When In$_{4}$PAs$_{2}$Sb [Pmm2] is calculated with GFN1-xTB (tight binding) (remark: without LO-TO splitting), the top zone-centre optical mode is 326 cm^-1. We ran DFT-PBE on L10 MnGa (remark: without LO-TO splitting) and found that its top zone-centre optical mode is 258 cm^-1. We ran r2SCAN+D4 on β-InSe [P63/mmc] (-0.8% biaxial strain in the (0001) plane) (remark: without LO-TO splitting) and found that its top zone-centre optical mode is 231 cm^-1. In the lab, unstrained InSe (P63/mmc) shows a highest zone-centre phonon of 227 cm⁻¹ (micro-Raman at room temperature). We ran SevenNet-l3i5 (machine-learned potential) on Sc$_{2}$TlPAs$_{2}$ [P-6m2] (remark: without LO-TO splitting) and found that its top zone-centre optical mode is 340 cm^-1. When GeBi$_{4}$Te$_{7}$ [P-3m1] (under 6 GPa) is calculated with GFN1-xTB (tight binding) (remark: without LO-TO splitting), the top zone-centre optical mode is 208 cm^-1. When Sc$_{3}$InN$_{4}$ [P4/mmm] is calculated with DFT-PBE (remark: without LO-TO splitting), the top zone-centre optical mode is 599 cm^-1. When CdHg$_{4}$S$_{5}$ [I-4m2] is calculated with DFT-PBE (remark: without LO-TO splitting), the top zone-centre optical mode is 257 cm^-1. We ran PET-OMat-S+D3(BJ) (machine-learned potential) on WMoS$_{2}$Se$_{2}$ [P-6m2] (remark: without LO-TO splitting) and found that its top zone-centre optical mode is 451 cm^-1. We ran PET-MAD-S 1.6 (machine-learned potential) on GeHf$_{5}$N$_{8}$ [Pm] (remark: without LO-TO splitting) and found that its top zone-centre optical mode is 865 cm^-1. When Y3Sc2InN6 [P3m1] is calculated with PET-MAD-S 1.6 (machine-learned potential) (remark: without LO-TO splitting), the top zone-centre optical mode is 605 cm^-1. We ran r2SCAN+rVV10 on WMoTe4 [P-6m2] (at 3 GPa) (remark: without LO-TO splitting) and found that its top zone-centre optical mode is 296 cm^-1. When HgPbSe2 [P4/mmm] is calculated with PET-MAD-S 1.6 (machine-learned potential) (remark: without LO-TO splitting), the top zone-centre optical mode is 116 cm^-1. We ran DFT-PBE on ZrTiN$_{2}$ [P4/mmm] (+1% [001] uniaxial strain) (remark: without LO-TO splitting) and found that its top zone-centre optical mode is 553 cm^-1. We ran DFT-PBE on In6SbAs2P3 [P31m] (-1% biaxial strain in the (0001) plane) (remark: without LO-TO splitting) and found that its top zone-centre optical mode is 301 cm^-1. When Hg$_{2}$Zn$_{2}$TeSe$_{3}$ [Fmm2] is calculated with Stillinger-Weber (force field) (remark: without LO-TO splitting), the top zone-centre optical mode is 304 cm^-1. We ran EDIP (force field) on wurtzite SiC (biaxial ε$_{∥}$ = +0.75%, (0001) plane) (remark: without LO-TO splitting) and found that its top zone-centre optical mode is 1092 cm^-1. As measured, unstrained SiC (3-layer polytype, F-43m) has a highest zone-centre phonon of 795 cm⁻¹ (Raman). When ScAl$_{2}$N$_{3}$ [P6$_{3}$mc] (with the lattice vectors of GaAl$_{2}$N$_{3}$) is calculated with DFT-r2SCAN (remark: without LO-TO splitting), the top zone-centre optical mode is 912 cm^-1. We ran DFT-PBEsol on Na$_{2}$SbNbO$_{6}$ [R-3] (remark: without LO-TO splitting) and found that its top zone-centre optical mode is 871 cm^-1. When ScInAl$_{2}$N$_{4}$ [I-4] is calculated with DFT-PBEsol (remark: without LO-TO splitting), the top zone-centre optical mode is 673 cm^-1. When PbSb$_{2}$O$_{6}$ [R3] is calculated with DFT-PBEsol (remark: without LO-TO splitting), the top zone-centre optical mode is 694 cm^-1. When 2H-CrSe$_{2}$ (biaxial ε$_{∥}$ = -2%, (0001) plane) is calculated with DFT (LDA) (remark: without LO-TO splitting), the top zone-centre optical mode is 419 cm^-1. We ran DFT-PBE on BAlN$_{2}$ [P-4m2] (remark: without LO-TO splitting) and found that its top zone-centre optical mode is 927 cm^-1. When LaAu [Cmcm] (at 2 GPa) is calculated with DFT-PBEsol (remark: without LO-TO splitting), the top zone-centre optical mode is 128 cm^-1. We ran SevenNet-l3i5 (machine-learned potential) on Al$_{4}$P$_{2}$AsSb [Pmm2] (+1% [010] uniaxial strain) (remark: without LO-TO splitting) and found that its top zone-centre optical mode is 374 cm^-1. We ran PET-MAD-S 1.6 (machine-learned potential) on NaCuSe [P4/nmm] (+1.2% [110] uniaxial strain) (remark: without LO-TO splitting) and found that its top zone-centre optical mode is 189 cm^-1. When rock-salt ScN [Fm-3m] is calculated with WC (remark: without LO-TO splitting), the top zone-centre optical mode is 306 cm^-1. Experimentally, ScN (Fm-3m) has a highest zone-centre phonon of 340.7 cm⁻¹ (film, spectroscopic ellipsometry). We ran PBE+D3(BJ) on InGaS$_{2}$ [R3m] (remark: without LO-TO splitting) and found that its top zone-centre optical mode is 329 cm^-1. We ran SevenNet-0 (machine-learned potential) on BaZrO$_{3}$ [I4/mcm] (-1% [001] uniaxial strain) (remark: doubtful; without LO-TO splitting) and found that its top zone-centre optical mode is 787 cm^-1. As measured, unstrained BaZrO3 (cubic perovskite, Pm-3m) has a highest zone-centre phonon of 516 cm⁻¹ (single crystal, infrared reflectivity with Kramers-Kronig analysis). When Mg2AgZn [Fm-3m] is calculated with rev-vdW-DF2 (remark: doubtful; without LO-TO splitting), the top zone-centre optical mode is 277 cm^-1. We ran PET-OMat-S+D3(BJ) (machine-learned potential) on thortveitite (Sc$_{2}$Si$_{2}$O$_{7}$) (remark: without LO-TO splitting) and found that its top zone-centre optical mode is 1139 cm^-1. When SrAlP [P4/nmm] is calculated with SevenNet-l3i5 (machine-learned potential) (remark: without LO-TO splitting), the top zone-centre optical mode is 498 cm^-1. We ran DFT-PBE on KTlI$_{2}$ [P4/mmm] (remark: without LO-TO splitting) and found that its top zone-centre optical mode is 93 cm^-1.